First-principles data

Pb$_{3}$Br$_{2}$F$_{4}$ [I4/mmm, no. 139] by r2SCAN+rVV10 → enthalpy of formation -2.12 eV/atom
AcTh$_{3}$N$_{5}$ [P3m1, no. 156] by DFT-r2SCAN → enthalpy of formation -1.68 eV/atom
CrTi6S8 [Pm] by DFT-r2SCAN → enthalpy of formation -1.50 eV/atom
LiRe$_{2}$Al$_{3}$ [P4/mmm, no. 123] by r2SCAN+rVV10 → enthalpy of formation -0.07 eV/atom
CeN [Fm$\bar{3}$m, no. 225], non-spin-polarized by DFT-PBE → enthalpy of formation -1.46 eV/atom; vs expt.: CeN (Fm-3m): formation enthalpy = -78.2 kcal/mol (298 K)
LuNiAs [F$\bar{4}$3m, no. 216] by DFT-r2SCAN → enthalpy of formation -1.01 eV/atom
BaAc$_{2}$ZnO$_{5}$ [I4/mcm, no. 140] by DFT-r2SCAN → enthalpy of formation -3.01 eV/atom
Rh2Ir2Be3 [I4/mmm] by DFT-r2SCAN → enthalpy of formation -0.50 eV/atom
rock salt UN, non-spin-polarized by DFT-PBE → enthalpy of formation -1.24 eV/atom; vs expt.: UN (Fm-3m): formation enthalpy = -288.9 kJ/mol (give or take 0.061, by oxide melt solution calorimetry)
PrAlSi [I41md] by DFT-r2SCAN → enthalpy of formation -0.73 eV/atom
KCaBi [Pnma] by DFT-r2SCAN → enthalpy of formation -0.88 eV/atom
Ni2Ga2Si [I4/mmm] by DFT-r2SCAN → enthalpy of formation -0.20 eV/atom
Ra$_{7}$Ba$_{25}$O$_{32}$ [Pm$\bar{3}$m, no. 221] by DFT-r2SCAN → enthalpy of formation -2.70 eV/atom
SrCa2Pd [Cmcm] by BEEF-vdW → enthalpy of formation -0.43 eV/atom
Na2TiTeO6 [P-31c] by DFT-r2SCAN → enthalpy of formation -2.11 eV/atom
KLa$_{2}$CuTe$_{4}$ [P2/m, no. 10] by DFT-r2SCAN → enthalpy of formation -1.45 eV/atom
CuKrI [P4/nmm, no. 129] by r2SCAN+D4 → enthalpy of formation -0.13 eV/atom
Sc2SnSe4 [Pnma] by r2SCAN+rVV10 → enthalpy of formation -1.52 eV/atom
PbI$_{2}$ [Pmmn, no. 59] by rev-vdW-DF2 → enthalpy of formation -0.59 eV/atom; vs expt.: PbI2 (P-3m1): formation enthalpy = -175.5 kJ/mol (standard enthalpy quoted from a thermochemical table)
CuSbI [R$\bar{3}$m, no. 166] by HSE06+D3 → enthalpy of formation -0.12 eV/atom
Zr3Be4H [Imm2] by DFT-r2SCAN → enthalpy of formation -0.24 eV/atom
Ba$_{2}$MnNbO$_{6}$ [I4/mmm, no. 139] by DFT-r2SCAN → enthalpy of formation -2.96 eV/atom
Ir4Cd2B3 [P-3m1] by r2SCAN+rVV10 → enthalpy of formation -0.06 eV/atom
InGeBO$_{5}$ [C2/c, no. 15] by DFT-r2SCAN → enthalpy of formation -2.02 eV/atom